ZnGa6SiN8 [Pm]; r2SCAN; computed E_gap: 2.1 eV
AgCuCl2 [P4/mmm]; PBE (remark: without LO-TO splitting); highest phonon wavenumber at q = 0 (without LO–TO splitting): 205 1/cm
FeCo3PtNi3 [P-4m2]; MACE-MPA-0 (machine-learned potential); lowest ω_opt(Γ) (< 0 if imaginary): 117.2 1/cm
AlNbO4 [P-4m2]; GW (G0W0@PBEsol); computed direct gap Eg,dir: 3.620 eV
Hf2Li [I4/mmm]; r²SCAN+SOC; ΔEf: 0.2 eV per atom
FeNi2Se4 [Fd-3m]; LDA; ΔEf: -0.3 eV per atom
W3Zr2N5 [R-3m], using the Nb3Zr2N5 cell parameters; PBEsol; computed E_gap: 0.0 eV
cubic ZrN; PBEsol (remark: without LO-TO splitting); highest phonon wavenumber at q = 0 (without LO–TO splitting): 501 1/cm
Ta3NbN4O4 [Cm]; r2SCAN (remark: doubtful); CBM effective mass: 1.46 m₀
CoCu2 [Fm-3m]; TPSS; mean atomic volume: 14 A^3/atom
ZrTa6C7 [R-3m], (0001) in-plane biaxial strain of -0.75%; PBEsol; unit-cell parameter a: 3.136 angstrom; lattice parameter c: 54.50 angstrom; mass density: 13.53 g/cm³; mean distance to the closest neighbouring atom: 2.219 angstrom; minimum first-shell distance around C: 2.205 angstrom; maximum first-shell bond length around carbon: 2.296 angstrom
Ta2O5 [Pbam]; SCAN; computed direct gap Eg,dir: 3.417 eV; vs measured: Ta2O5 (Amm2): band gap 4.0 eV (powder, diffuse reflectance)
K3PdMnO4 [Cmcm]; PBE+U; unit-cell parameter a: 6.271 angstrom; unit-cell edge length b: 9.357 angstrom; lattice parameter c: 11.26 angstrom
AgGaTe2 [C2/m]; r2SCAN; mean atomic volume: 25 A^3/atom; vs measured: AgGaTe2 (I-42d): volume 29.51 Å³/atom (diffraction)
brownmillerite-type Sr2Fe2O5 [Ima2], non-spin-polarized; r2SCAN (remark: doubtful: it includes the strain energy of another functional's geometry); ΔE relative to the FM-initialized calculation: 1641 meV per Fe atom
Zr3VN4 [Pm-3m]; PBE; magnetic moment per atom: 0.0 μ_B/atom
Lu2Pt8GaSb [R3m], at 10 GPa; PBEsol (remark: doubtful: the average over energy may be far from the value at the Fermi level itself, and can even change the other way); mean density of states in a window of roughly ±0.4 eV centred on EF: 0.432 states/eV per atom
ordered InSe0.75S0.25 [P3m1]; MACE-MPA-0+D3(BJ) (machine-learned potential); elastic stiffness constant C44: 8.95 GPa
ZrSnSe4 [Imma]; r2SCAN; mean atomic volume: 27 A^3/atom
VSiC2 [P3m1]; SevenNet-0 (machine-learned potential) (remark: without LO-TO splitting); highest phonon wavenumber at q = 0 (without LO–TO splitting): 752 1/cm
NbP [I41md], (001) in-plane biaxial strain of +1%; r2SCAN; computed E_gap: 0.0 eV; vs measured: unstrained NbP (non-centrosymmetric tetragonal, I41md): band gap 0 eV (metallic, no gap)
CoAl2 [P-3m1], at 4 GPa; PBEsol; mean atomic volume: 13 A^3/atom
PtRu2 [P-3m1]; PBE; mean atomic volume: 14 A^3/atom
TiWCN [P3m1]; PBEsol; mean density of states in a window of roughly ±0.2 eV centred on EF: 0.343 states/eV per atom
BaSrNb2O6 [Fm-3m]; PBE; Poisson's ratio (Hill): 0.286; longitudinal sound velocity vl (polycrystalline): 6.826 km/s; isotropic aggregate VS: 3.734 km/s; Debye temperature ΘD from the average sound velocity: 518.2 K
InGa2N3 [P3m1], (0001)-plane biaxial strain: +3%, cell clamped out of plane; GFN1-xTB (tight binding); E_strain: 15.35 meV per atom; mean in-plane stress (negative in compression): 5.423 GPa
PbSi2C2Sn [P3m1]; PBE; computed E_gap: 0.0 eV
Si5CGe4 [R3m], +2% uniaxial strain along [1-100]; PET-OMAD-S (machine-learned potential); mean atomic volume: 19 A^3/atom
Co5Pd3Si2Ge2 [Pmm2], at 1.5 GPa; PBE; mean density of states in a window of roughly ±0.4 eV centred on EF: 0.783 states/eV per atom; electron spin polarization in an energy window around EF: -18.11 %; maximum local spin moment: 0.644 μ_B
SrTi2GeO6 [P4/mmm], at 6 GPa; PBEsol; computed E_gap: 2.0 eV
LiCr2InF8 [I422], (001) in-plane biaxial strain of +1.2%; PBE (remark: doubtful); harmonic mean of the directional hole effective masses: 4.956 m₀
InAlO3 [R3c], +1% biaxial strain in the (0001) plane; MACE-MPA-0 (machine-learned potential); E_strain: 2.720 meV per atom; mean in-plane stress (negative in compression): 4.125 GPa